Calculated properties

Crystal	Symmetry	Case	Method	Remark	Result	experiment
L12 AlPt3	-	-1.5% uniaxial strain along [111]	HSE	without LO-TO splitting	highest phonon wavenumber at q = 0 (without LO–TO splitting) 225 1/cm	-
C	Fd-3m	-1.2% uniaxial strain along [111]	HSE	-	calculated lowest direct bandgap 6.889 eV	unstrained C (Fd-3m): smallest direct gap 7.3 eV (ultraviolet reflectance with Kramers-Kronig analysis)
As2BrISr4	No. 166	-	GGA-PBEsol	without LO-TO splitting	highest phonon wavenumber at q = 0 (without LO–TO splitting) 184 1/cm	-
zinc chromium fluoride ZnCrF6	No. 148	-	PBEsol+SOC	-	largest on-site spin moment 1.898 μB; maximum absolute site-resolved orbital moment m_orb 0.145 μB	-
niobium sulfide Nb2S	No. 129	+2% uniaxial strain along [110]	rev-vdW-DF2	-	density of electronic states g(E) within roughly 0.2 eV on either side of the Fermi level 0.646 states/eV per atom; energy relative to the unstrained structure 4.542 meV/atom; uniaxial stress (tension positive) 4.573 GPa	-
MgGaNO	Pca21	-	MACE-MPA-0 (machine-learned potential)	-	ΔE_f -1.56 eV atom⁻¹	-
Ti6GaSb	Pm-3	-	PET-OMat-S (machine-learned potential)	-	longitudinal wave velocity of the polycrystalline aggregate 5.165 km/s; aggregate shear-wave velocity V_S 2.504 km/s; θ_D^el 325.1 K	-
Zr2Ti2SiGe	Imma	-	GGA-PBEsol	-	bulk modulus B_0 140 GPa	-
BaSrGa2Ge2	P4mm	-	DFT-LDA	-	density of electronic states g(E) within roughly 0.2 eV on either side of the Fermi level 0.419 states/eV per atom	-
As2BaO8Ti	No. 147	-	GGA-PBEsol	-	softest optical mode frequency at q = 0 (negative if unstable) 64.72 1/cm; mean clamped-ion dielectric constant 4.047; direction-averaged n(0) 2.012; n_e − n_o -0.076	-
HfTi2Ag2NiAl3	Amm2	-	r2SCAN+rVV10	-	density of electronic states g(E) within roughly 0.2 eV on either side of the Fermi level 0.562 states/eV per atom	-
Y3Au2In	P4/mmm	-1% biaxial strain in the (100) plane	PET-OMat-S (machine-learned potential)	-	cell volume per atom 24.3 Å3/atom	-
Sr4ZnTl	P4/mmm	-	AM05	-	softest optical mode frequency at q = 0 (negative if unstable) 38.74 1/cm	-
Pt3Cd	Pm-3m	-0.8% biaxial strain in the (001) plane	GGA-PBEsol	without LO-TO splitting	highest phonon wavenumber at q = 0 (without LO–TO splitting) 197 1/cm	-
ZnHg3S2Se2	C2	-	r²SCAN	-	density 7.137 g/cm3; mean NN distance 2.456 Å; lattice parameter along the a axis 13.15 Å; unit-cell parameter b 5.925 Å; lattice parameter c 5.919 Å; conventional unit cell angle β 116.2 deg	-
CrSnO2	P63/mmc	-	PET-OMat-S (machine-learned potential)	-	Voigt–Reuss–Hill shear modulus 55.09 GPa; Hill-averaged Young's modulus 144.9 GPa; elastic modulus C11 230.6 GPa; elastic modulus C12 83.04 GPa; elastic modulus C13 57.69 GPa; elastic modulus C33 325.2 GPa	-
AsNbO4	No. 36	-	GGA-PBEsol	without LO-TO splitting	highest phonon wavenumber at q = 0 (without LO–TO splitting) 880 1/cm	-
Mn2InAl intermetallic	No. 123	-	GGA-PBEsol	-	cell volume per atom 14.4 Å3/atom	-
calcium bismuth selenide CaBiSe3	No. 12	-	HISS+SOC	-	calculated lowest direct bandgap 1.338 eV	-
zirconium platinum sulfide ZrPt3S8	No. 164	-	PET-OMat-S+D3(BJ) (machine-learned potential)	-	softest optical mode frequency at q = 0 (negative if unstable) -110.2 1/cm	-
CaC2	C2/c	on the lattice of SrC2	DD-RSH-CAM	-	calculated lowest direct bandgap 5.628 eV	-
potassium thallium oxide KTlO2	No. 166	-	SCAN	-	cell volume per atom 15.7 Å3/atom	-
orthorhombic InS	-	-	PET-OMAD-S (machine-learned potential)	-	bulk modulus B_0 32 GPa	-
EuAg3Ga intermetallic	No. 107	-	PBEsol+U	-	cell volume per atom 21.1 Å3/atom	-
BGaP2	No. 26	-	GGA-PBEsol	without LO-TO splitting	highest phonon wavenumber at q = 0 (without LO–TO splitting) 713 1/cm	-
Cu2S3Si	No. 36	-	r²SCAN	-	cell volume per atom 17.4 Å3/atom	-
molybdenum tungsten nitride MoW2N3	No. 8	-	PET-MAD-S 1.6 (machine-learned potential)	-	softest optical mode frequency at q = 0 (negative if unstable) 117.6 1/cm	-
CaCu2GeS4	No. 121	-	PET-OMAD-S (machine-learned potential)	-	bulk modulus B_0 63 GPa	-
Hg2S2Te3Zn3	No. 160	+1% biaxial strain in the (10-10) plane, other dimensions held	r²SCAN	-	calculated energy band gap 0.00 eV	-
CrCo3Ni intermetallic	No. 8	-	PET-OMat-S (machine-learned potential)	-	Voigt–Reuss–Hill shear modulus 110.6 GPa; Hill-averaged Young's modulus 266.1 GPa; largest normal-mode wavenumber at the simulation cell's Brillouin-zone center 251.8 1/cm; enthalpy of mixing ΔH_mix from the I4/m end members CrCo4 and CrNi4 9.515 meV/atom; Voigt-Reuss-Hill Poisson ratio ν_VRH 0.203; longitudinal wave velocity of the polycrystalline aggregate 5.799 km/s	-
InGa3As4	Pmm2	+1% biaxial strain in the (010) plane	PET-OMAD-S (machine-learned potential)	without LO-TO splitting	highest phonon wavenumber at q = 0 (without LO–TO splitting) 251 1/cm	-
francium lithium sulfide FrLi3S2	No. 164	+1% biaxial strain in the (10-10) plane	GGA-PBEsol	-	energy relative to the unstrained structure 0.237 meV/atom; mean in-plane stress σ_∥ (positive = tensile) 0.112 GPa	-